We ran MACE-MPA-0 (machine-learned potential) on intermetallic La2Cu2Ga (#71) (remark: doubtful: it relaxed to a cell whose proportions differ from the given one's by over 8%) and found that its average volume per atom is 22 Å3/atom.

We ran DFT (r2SCAN) on Sn4Si9C (#8) and found that its average volume per atom is 22 Å3/atom.

When CdHgTeS (Cc) is calculated with Stillinger-Weber (force field), the average volume per atom is 29 Å3/atom.

When intermetallic MgLaCd (#63) is calculated with PET-OMat-S (machine-learned potential), the average volume per atom is 27 Å3/atom.

When Cs2SrSnGeSe4 (Cm) is calculated with DFT-PBEsol, the average volume per atom is 32 Å3/atom.

We ran MACE-MPA-0 (machine-learned potential) on W4Co8Ni3Pt (I4/mmm) and found that its average volume per atom is 12 Å3/atom.

When the calcium palladium arsenide Ca2Pd6As3 (#189) is calculated with DFT (r2SCAN), the average volume per atom is 19 Å3/atom.

When intermetallic MgCu3Ga2 (#194) is calculated with DFT (r2SCAN), the average volume per atom is 14 Å3/atom.

When intermetallic Ir3ZnGa2 (#123) is calculated with DFT (r2SCAN), the average volume per atom is 14 Å3/atom.

When intermetallic YIrSn (#62) is calculated with SevenNet-l3i5 (machine-learned potential), the average volume per atom is 22 Å3/atom.

We ran DFT (LDA) on the cesium rubidium indium oxide CsRbIn2O2 (#8) and found that its average volume per atom is 24 Å3/atom.

We ran DFT-PBEsol on Sn2BO3Cl (#150) and found that its average volume per atom is 18 Å3/atom.

When intermetallic Mg5Rh6Bi (#65) is calculated with PET-OMAD-S (machine-learned potential), the average volume per atom is 15 Å3/atom.

We ran PET-OMat-S (machine-learned potential) on rock-salt YN (Fm-3m) and found that its average volume per atom is 15 Å3/atom. As measured, it has a volume of 14.65 Å³/atom (diffraction).

When intermetallic MgAg3ZnGa (#11) is calculated with DFT-PBEsol, the average volume per atom is 17 Å3/atom.

We ran DFT (r2SCAN) on the magnesium beryllium cadmium telluride MgBeCd2Te4 (#8) and found that its average volume per atom is 31 Å3/atom.

When intermetallic VCu2 (#63) is calculated with DFT-PBEsol, the average volume per atom is 12 Å3/atom.

We ran SevenNet-l3i5 (machine-learned potential) on intermetallic ZrIrGa2 (#63) and found that its average volume per atom is 17 Å3/atom.

When Cd2AgCu3Si2S4Te4 (#5) is calculated with DFT (r2SCAN), the average volume per atom is 24 Å3/atom.

We ran MACE-MPA-0 (machine-learned potential) on intermetallic Zr4Ti7MnV4 (#107) and found that its average volume per atom is 17 Å3/atom.

We ran GFN1-xTB (tight binding) on ordered ZrSe0.5S0.5 (#7) and found that its average volume per atom is 21 Å3/atom.

When CoNbTi2Hf3Sb2 (#38) is calculated with optB88-vdW, the average volume per atom is 19 Å3/atom.

We ran DFT (r2SCAN) on ordered In0.2Al0.8Sb (#119) and found that its average volume per atom is 31 Å3/atom.

When the cobalt titanium sulfide CoTi2S4 (#12) is calculated with DFT (r2SCAN), the average volume per atom is 16 Å3/atom.

We ran DFT (r2SCAN) on the titanium gold carbide Ti2Au2C (#166) and found that its average volume per atom is 15 Å3/atom.

When intermetallic Mg8Ru4AlIn3 (#44) is calculated with DFT-PBEsol, the average volume per atom is 19 Å3/atom.

When intermetallic Ru4Bi7Pb (#8) is calculated with DFT (r2SCAN), the average volume per atom is 24 Å3/atom.

When HfCs2Br2Cl3I (#42) is calculated with vdW-DF-cx, the average volume per atom is 35 Å3/atom.

We ran PET-MAD-S 1.6 (machine-learned potential) on SiGe7 (Amm2) and found that its average volume per atom is 24 Å3/atom.

When the calcium zirconium oxide Ca2ZrO4 (#55) is calculated with hybrid DFT (HSE06), the average volume per atom is 13 Å3/atom.

When intermetallic Zr3Rh2PdAl3 (#189) is calculated with DFT-PBEsol, the average volume per atom is 17 Å3/atom.

We ran PBEsol+SOC on ZnAl2Ir6Nb3Ca3 (#22) and found that its average volume per atom is 19 Å3/atom.